Simulation summary

Crystal  Space group  System  Functional  Remark  Result  expt.
tetragonal Y2IrPt3Al4  #115  -  HSE12  -  density of states within about 0.4 eV of the Fermi energy 0.420 states/eV per atom  -
monoclinic AgInSn  #10  neutral missing Sn atom, 24 atoms/cell  PBEsol  -  density of states within about 0.4 eV of the Fermi energy 0.387 states/eV per atom  -
orthorhombic Y2Cu3Si  #25  substitutional In impurity at the Si site, 1 out of 4  PBEsol  -  density of states within about 0.4 eV of the Fermi energy 0.598 states/eV per atom  -
ScRhCu2  P4/mmm  -  r2SCAN  -  density of states within about 0.4 eV of the Fermi energy 0.208 states/eV per atom  -
monoclinic Ge2C  #4  neutral missing Ge atom (next to 2 C), 24 atoms/cell  optB86b-vdW  -  density of states within about 0.4 eV of the Fermi energy 0.206 states/eV per atom  -
Ba2Au3Si  Pmm2  -  r2SCAN  -  density of states within about 0.4 eV of the Fermi energy 0.523 states/eV per atom  -
TaAl2  Pnma  Ti substituting for Ta, 1 in 8  HSE12s  -  density of states within about 0.4 eV of the Fermi energy 0.315 states/eV per atom  -
tetragonal Ti5Se4  #87  substitutional Ir impurity at the Ti site (12-fold site), 1 out of 15  r2SCAN  -  density of states within about 0.4 eV of the Fermi energy 0.740 states/eV per atom  -
Pt7PdGe3Si5  Pm  neutral Ge vacancy (next to 2 Ge, 2 Pd and 4 Pt), 32-atom cell  MS-PBEl  -  density of states within about 0.4 eV of the Fermi energy 0.243 states/eV per atom  -
Pd3Ge  I4/mcm  neutral Ge vacancy, 32-atom cell  MS0  -  density of states within about 0.4 eV of the Fermi energy 0.599 states/eV per atom  -
Ta2VW3  P4/mmm  neutral W vacancy (14-fold site), 24-atom cell  PBEsol  -  density of states within about 0.4 eV of the Fermi energy 0.861 states/eV per atom  -
cubic V6IrAu  #200  neutral Ir antisite on the Au site, 32 atoms/cell  optB88-vdW  -  density of states within about 0.4 eV of the Fermi energy 1.062 states/eV per atom  -
ZrCo4Pd  F-43m  neutral Zr-on-Pd antisite, 24-atom cell  PBEsol  -  density of states within about 0.4 eV of the Fermi energy 1.261 states/eV per atom; spin polarization near the Fermi level -55.76 %; total magnetic moment per cell 18.06 μ_B; largest on-site spin moment 1.283 μ_B  -
triclinic TaVSn2Se8  #2  -  r2SCAN+D3(BJ)  doubtful: the average over energy may be far from the value at the Fermi level itself, and can even change the other way  density of states within about 0.4 eV of the Fermi energy 0.364 states/eV per atom  -
tetragonal TiTaGe  #139  -  r2SCAN  -  density of states within about 0.4 eV of the Fermi energy 0.570 states/eV per atom  -
tetragonal Mg3TiRh4  #123  substitutional Cu impurity at the Rh site, 1 out of 16  PBEsol  -  density of states within about 0.4 eV of the Fermi energy 0.351 states/eV per atom  -
hexagonal Y6FeTe2  #189  -  PBEsol  -  density of states within about 0.4 eV of the Fermi energy 1.045 states/eV per atom; spin polarization near the Fermi level -0.26 %; largest on-site spin moment 1.080 μ_B  -
rhombohedral Nb2Cr3Al  #166  neutral missing Nb atom, 24 atoms/cell  HSE06  -  density of states within about 0.4 eV of the Fermi energy 0.542 states/eV per atom  -
orthorhombic Ir2Ni  #62  neutral missing Ir atom (site 2 of 2), 24 atoms/cell  rev-vdW-DF2  -  density of states within about 0.4 eV of the Fermi energy 1.376 states/eV per atom  -
PtSbS  P213  neutral Pt vacancy, 24-atom cell  PBEsol  -  density of states within about 0.4 eV of the Fermi energy 0.343 states/eV per atom  -
Sn3Ge8Si3  P1  In substituting for Si (next to 4 Ge), 1 in 6  r2SCAN  -  density of states within about 0.4 eV of the Fermi energy 0.112 states/eV per atom  -
BaMnRhP2  I-4m2  Co substituting for Mn, 1 in 5  HSEsol  -  density of states within about 0.4 eV of the Fermi energy 0.277 states/eV per atom  -
monoclinic CoNi3  #12  -  PBEsol+SOC  -  density of states within about 0.4 eV of the Fermi energy 1.315 states/eV per atom; largest on-site spin moment 1.650 μ_B; magnitude of the largest atomic orbital magnetic moment 0.066 μ_B  CoNi3 (alloy, Fm-3m): ordered moment 1.9 μB (for Co, neutron diffuse scattering)
tetragonal CaRuFeP2  #119  substitutional As impurity at the P site, 1 out of 10  r2SCAN+rVV10  -  density of states within about 0.4 eV of the Fermi energy 0.395 states/eV per atom  -
cubic Ti6Al2N  #225  substitutional Hf impurity at the Ti site, 1 out of 24  TM  -  density of states within about 0.4 eV of the Fermi energy 1.026 states/eV per atom  -
ZrCuGa  Imm2  neutral Ga vacancy, 24-atom cell  HSE06  -  density of states within about 0.4 eV of the Fermi energy 0.545 states/eV per atom  -
orthorhombic TiIr2Al8  #71  -  r2SCAN+SOC  -  density of states within about 0.4 eV of the Fermi energy 0.308 states/eV per atom  -
trigonal Y3CuAl3Ge2  #157  neutral missing Al atom, 27 atoms/cell  PBEsol  -  density of states within about 0.4 eV of the Fermi energy 0.447 states/eV per atom  -
tetragonal nickel disilicide  #139  neutral missing Ni atom, biaxially strained by -0.75% in the (001) plane, cell of 24 atoms  LDA  -  density of states within about 0.4 eV of the Fermi energy 0.287 states/eV per atom  -
tetragonal Mn2Pd3  #139  substitutional Pt impurity at the Pd site (next to 5 Mn and 9 Pd), x_Pt = 16.7%  HSE06  not the ground state; doubtful: the cells may differ in a second way, such as a distortion that only some of them made, so their differences needn't come from the stated change  density of states within about 0.4 eV of the Fermi energy 0.257 states/eV per atom; spin polarization near the Fermi level -14.96 %  -
rhombohedral LaCuO3  -  substitutional Co impurity at the Cu site, 1 out of 8  HSE06  -  density of states within about 0.4 eV of the Fermi energy 0.000 states/eV per atom; total magnetic moment per cell 2 μ_B; largest on-site spin moment 1.002 μ_B  -
MnCo2Ge  Fm-3m  Pt substituting for Ge, 1 in 8  vdW-DF  -  density of states within about 0.4 eV of the Fermi energy 0.547 states/eV per atom; largest on-site spin moment 2.993 μ_B  -